{"formula": "Na4RuPtSb4", "sg": "C2/m, no. 12", "xc": "BLYP", "average volume per atom [Å^3/atom]": 27.7}
{"formula": "Nb2VN3", "sg": "P-6m2, no. 187", "xc": "DFT (PBE)", "average volume per atom [Å^3/atom]": 10.2}
{"formula": "WV3Si2Ge2", "sg": "Pm, no. 6", "xc": "optB88-vdW", "average volume per atom [Å^3/atom]": 14.6}
{"formula": "beta-cristobalite-type GeO2", "sg": "I-42d", "xc": "PBE+D3(BJ)", "average volume per atom [Å^3/atom]": 16.0, "expt.": "GeO2 (P42/mnm): volume 9.26 Å³/atom (diffraction)"}
{"formula": "ordered HgTe0.5S0.5", "sg": "R-3m, no. 166", "xc": "PET-MAD-S 1.6 (machine-learned potential)", "average volume per atom [Å^3/atom]": 24.7}
{"formula": "BaMgTe4", "sg": "P21/c, no. 14", "xc": "DFT (PBE)", "average volume per atom [Å^3/atom]": 36.5}
{"formula": "CdSiSbCl", "sg": "P3m1, no. 156", "xc": "rev-vdW-DF2", "average volume per atom [Å^3/atom]": 28.6}
{"formula": "ordered In0.5Al0.5", "sg": "R-3m, no. 166", "xc": "DFT (PBEsol)", "average volume per atom [Å^3/atom]": 21.0}
{"formula": "TiMoGe2Si2", "sg": "C2, no. 5", "case": "-1.2% biaxial strain in the (100) plane", "xc": "PET-OMat-S (machine-learned potential)", "average volume per atom [Å^3/atom]": 14.5}
{"formula": "ordered In0.5Ga0.5Te", "sg": "P-3m1, no. 164", "xc": "PBEsol+D3", "average volume per atom [Å^3/atom]": 31.4}
{"formula": "2H-gallium monophosphide", "xc": "GFN1-xTB (tight binding)", "average volume per atom [Å^3/atom]": 22.5, "expt.": "GaP (F-43m): volume 20.24 Å³/atom (diffraction)"}
{"formula": "B1 lead monotelluride", "xc": "DFT (PBE)", "average volume per atom [Å^3/atom]": 35.3, "expt.": "volume 29.18 Å³/atom (diffraction)"}
{"formula": "ordered Sn0.25Si0.75", "sg": "R3m, no. 160", "xc": "MACE-MPA-0 (machine-learned potential)", "average volume per atom [Å^3/atom]": 24.0}
{"formula": "CoNiGeSi", "sg": "Pmn21", "xc": "DFT (PBEsol)", "average volume per atom [Å^3/atom]": 12.2}
{"formula": "NbSiC2", "sg": "P3m1, no. 156", "case": "+0.8% biaxial strain in the (0001) plane", "xc": "PET-OMat-S (machine-learned potential)", "average volume per atom [Å^3/atom]": 12.6}
{"formula": "ScSr2TaO6", "sg": "Pmm2", "case": "+0.5% uniaxial strain along [100]", "xc": "PET-OMat-S (machine-learned potential)", "average volume per atom [Å^3/atom]": 13.7}
{"formula": "TaWMo2P4", "sg": "Pmm2, no. 25", "case": "+0.8% biaxial strain in the (001) plane", "xc": "r2SCAN meta-GGA", "average volume per atom [Å^3/atom]": 14.9}
{"formula": "LaMnZn2", "sg": "P4/mmm", "case": "-2% uniaxial strain along [100]", "xc": "DFT (PBEsol)", "average volume per atom [Å^3/atom]": 18.3}
{"formula": "WPtTe4", "sg": "Cm, no. 8", "xc": "rev-vdW-DF2", "average volume per atom [Å^3/atom]": 26.2}
{"formula": "Mg2AsI", "sg": "R3m, no. 160", "case": "-3% uniaxial strain along [11-20]", "xc": "SCAN", "average volume per atom [Å^3/atom]": 31.3}
{"formula": "β-TaRu", "xc": "r²SCAN+rVV10", "average volume per atom [Å^3/atom]": 15.7, "expt.": "volume 16.19 Å³/atom (diffraction)"}
{"formula": "Ti2MnRh", "sg": "P4/mmm, no. 123", "xc": "RPBE", "average volume per atom [Å^3/atom]": 14.3}
{"formula": "W5Ni4Sb4", "sg": "I4/m", "xc": "DFT (PBE)", "average volume per atom [Å^3/atom]": 16.7}
{"formula": "ThIrIn", "sg": "P-62m, no. 189", "xc": "MACE-MPA-0 (machine-learned potential)", "average volume per atom [Å^3/atom]": 22.9}